Calculated properties

According to DFT (r2SCAN), Al3 Rh1 Ru2 (No. 164) has a formation energy of -0.90 eV/atom.
At the PET-OMat-S (machine-learned potential) level, Ca3RhCu (Pmmn) shows a formation energy of -0.24 eV/atom.
At the DFT (r2SCAN) level, Ag1 Cu1 Pt3 W1 (No. 139) shows a formation energy of -0.14 eV/atom.
According to DFT (r2SCAN), ordered Ta0.75Nb0.25P2 (No. 1) has a formation energy of -0.75 eV/atom.
According to optB88-vdW, Ag1 Cu5 Sb2 Sn2 (No. 6) (remark: doubtful: it includes the strain energy of another functional's geometry) has a formation energy of 0.22 eV/atom.
According to hybrid DFT (HSE06), Ag1 F2 (No. 140) (remark: doubtful: it includes the strain energy of another functional's geometry) has a formation energy of -1.09 eV/atom. Measurements on Ag1 F2 (Pbca) find a formation enthalpy of -360.1 kJ/mol (at 298 K, from a thermochemical table).
At the hybrid DFT (HSE06) level, InGa3Al4Sb7As (P1) shows a formation energy of -0.28 eV/atom.
At the DFT (r2SCAN) level, CaIn2SnBi2 (Pmc21) shows a formation energy of -0.23 eV/atom.
At the DFT (LDA) level, ordered Ba2Si0.5Ge0.5 (No. 166) (remark: doubtful: it includes the strain energy of another functional's geometry) shows a formation energy of -0.36 eV/atom.
According to DFT (LDA), Mo3 Se5 Te3 V1 (No. 6) (remark: doubtful: it includes the strain energy of another functional's geometry) has a formation energy of -0.50 eV/atom.
According to r2SCAN+rVV10, Cr2Ga2Se5S (Cm) has a formation energy of -0.80 eV/atom.
At the DFT (r2SCAN) level, In2 O1 Sc6 (No. 225) shows a formation energy of -1.05 eV/atom.
At the DFT (r2SCAN) level, Hg3 S2 Se1 Te1 Zn1 (No. 44) shows a formation energy of -0.32 eV/atom.
According to r2SCAN+SOC, Si4 Ti3 Zr2 (No. 14) (remark: doubtful: it includes the strain energy of another functional's geometry) has a formation energy of -0.97 eV/atom.
According to r2SCAN+D4, Bi5 S1 Sb1 Te8 (No. 8) (remark: doubtful: it includes the strain energy of another functional's geometry) has a formation energy of -0.25 eV/atom.
According to r2SCAN+D3(BJ)+SOC, Au1 Cu1 Rh1 Zn1 (No. 216) has a formation energy of -0.22 eV/atom.
According to hybrid DFT (HSE06), Au3 Mg2 Pd1 Zn10 (No. 8) has a formation energy of -0.26 eV/atom.
At the DFT (PBEsol) level, Ag1 Ir1 O6 Pd2 (No. 146) shows a formation energy of -0.41 eV/atom.
At the DFT (r2SCAN) level, SrBiO2Br (P21/m) shows a formation energy of -2.16 eV/atom.
According to DFT (PBEsol), Br1 Cl4 Cs4 I3 Pb2 (No. 38) has a formation energy of -1.57 eV/atom.
According to optB88-vdW, Co2 Fe3 Ni6 Pt1 (No. 156) (remark: doubtful: it includes the strain energy of another functional's geometry) has a formation energy of 0.04 eV/atom.
At the r2SCAN+rVV10+SOC level, Mo2 Ti1 (No. 164) (remark: doubtful: it includes the strain energy of another functional's geometry) shows a formation energy of -0.12 eV/atom.
At the vdW-DF2 level, As5P3 (P1) shows a formation energy of 0.05 eV/atom.
According to DFT (PBEsol), SrCaWO5 (P1) has a formation energy of -2.75 eV/atom.
At the DFT (r2SCAN) level, CsRbBr2F2 (Cmcm) shows a formation energy of -2.02 eV/atom.
According to DFT (r2SCAN), Ca2 In8 Pd1 (No. 123) has a formation energy of -0.44 eV/atom.
At the DFT (PBEsol) level, Co6 Fe1 Ni5 (No. 71) shows a formation energy of 0.00 eV/atom.
According to DFT (r2SCAN), Pb3 S5 Sn2 (No. 12) has a formation energy of -0.56 eV/atom.
At the BEEF-vdW level, Pt7 Sb2 Sn1 (No. 139) (remark: doubtful: it includes the strain energy of another functional's geometry) shows a formation energy of -0.28 eV/atom.
According to mBEEF, Bi1 Ca1 Li1 (No. 62) (remark: doubtful: it includes the strain energy of another functional's geometry) has a formation energy of -0.87 eV/atom.
At the DFT (PBEsol) level, Ir1 Na2 O4 (No. 12) shows a formation energy of -1.17 eV/atom.
According to hybrid DFT (HSE06), Ag8 Al3 (No. 12) (remark: doubtful: it includes the strain energy of another functional's geometry) has a formation energy of -0.05 eV/atom.